Simulation summary

Pt3Se2Te4 (Cm) | PBE | E_form: -0.37 eV atom⁻¹
As3 Ga2 In2 P1 (#25), point defect V_As[0] (site 1 of 3), vs. pure elements, 32 atoms/cell | PET-MAD-S 1.6 (machine-learned potential) | ΔE_f: 2.74 eV
Ge1 Se4 Sn1 (#10) | PET-OMat-S (machine-learned potential) (remark: doubtful: it includes the strain energy of another functional's geometry) | E_form: -0.20 eV atom⁻¹
NaTiO2 (R3m), neutral Na vacancy, 28-atom cell, from the pure elements | r2SCAN+D3(BJ) (remark: doubtful: it includes the strain energy of another functional's geometry) | ΔE_f: 0.28 eV
CdSe, (10-10) film, about 11 Å thick, with Te for the outermost Se | r²SCAN | calculated bandgap: 1.18 eV
Al1 Ga1 O3 (#148), point defect Co_Ga, 1 of 8 replaced | HSEsol (remark: doubtful) | calculated width of the largest electronic gap close to E_F: 2.484 eV [lab value: Al1 Ga1 O3 (alloy, R-3c): band gap 6.45 eV (film, XPS energy-loss onset)]
SnGeSi6O16 (Fmmm) | r²SCAN (remark: doubtful: it includes the strain energy of another functional's geometry) | E_form: -2.55 eV atom⁻¹
InGa2PSb2 (P3m1) | PBE | lattice constant a: 4.329 Å | length of lattice vector c: 10.70 Å
Be1 S3 Se1 Zn3 (#156), (11-20) surface plane, 3.7 Å thick layer | PBEsol | valence band maximum below the vacuum level: 6.38 eV
S4 Se1 Te3 Zr4, 2D form | PBEsol (remark: doubtful) | WF: 5.07 eV
Ge1 Sb2 Se4, point defect Bi_Sb (site 2 of 2) in a sheet, 1 of 8 replaced | rev-vdW-DF2 (remark: doubtful) | valence band maximum below the vacuum level: 5.83 eV
zinc-blende SnGe, (110) surface plane, 4.4 Å thick hydrogen-passivated film | PBE | calculated bandgap: 1.42 eV
Al1 Ga3 N2 P2 (#156), point defect Ge_N (next to 1 Al and 3 Ga), 1 of 8 replaced | PBEsol | lattice constant a: 3.542 Å | length of lattice vector c: 11.88 Å | average of the 4 shortest interatomic distances from the doping site: 2.336 Å | volume change per atom: 4.312 %
Mg1 O2 Zn1 (#8), point defect V_O[0] (next to 3 Mg and 1 Zn), -2% biaxial strain in the (10-10) plane, 32-atom supercell | PBE | average nearest-neighbor outward relaxation at the defect site: -0.070 Å | maximum atomic displacement in the host lattice: 0.360 Å
Cs1 O8 Rb2 Ta1 (#121) | LDA | elastic Debye temperature θ_D: 231.5 K
Ag3 Al1 (#139), (100) surface plane, 8.0 Å thick layer | WC (remark: doubtful: it includes the strain energy of another functional's geometry) | specific surface energy: 1.22 J m⁻²
Ru3CoNi4 (P2/m) | PBEsol | lattice constant a: 4.428 Å | lattice parameter b: 2.526 Å | length of lattice vector c: 8.415 Å
wurtzite cadmium telluride (#186), (10-10) surface plane, 4.0 Å thick layer | PBEsol | specific surface energy: 0.23 J m⁻²
copper, (110) surface plane, 6.2 Å thick layer | PBE | WF: 4.10 eV [lab value: work function 4.48 eV (single crystal, (110) face, photoelectric yield)]
Ge2 Pb1 Si1 (#31), (100) surface plane, 8.4 Å thick layer | r2SCAN+SOC (remark: doubtful: it includes the strain energy of another functional's geometry) | specific surface energy: 0.81 J m⁻²
S1 Se1 Sr2 (#123), (110) surface plane, 9.3 Å thick layer | GLLB-SC | calculated bandgap: 4.94 eV
Li2 Nb1 O6 Ta1 (#146), point defect W_Ta, 1 of 4 replaced | PBE | calculated width of the largest electronic gap close to E_F: 2.789 eV | calculated gap between the highest occupied and lowest unoccupied levels: 0.000 eV
Nb1 O8 Ta1 Y2 (#5) | PBEsol | m_h* (harmonic average over directions): 1.797 mₑ | G_VRH: 72.90 GPa | aggregate Young's modulus Y (VRH): 189.8 GPa | ω_max(Γ) of the simulation cell: 802.5 cm^-1 | ΔE_mix vs. C2/c YNbO4 and C2/c YTaO4: 0.089 meV atom⁻¹ | Voigt-Reuss-Hill Poisson ratio ν_VRH: 0.302
Pt3 S2 Se4 (#146), 2D form, layer count 1 | PBE+D3(BJ) (remark: doubtful) | electron affinity (EA): 4.17 eV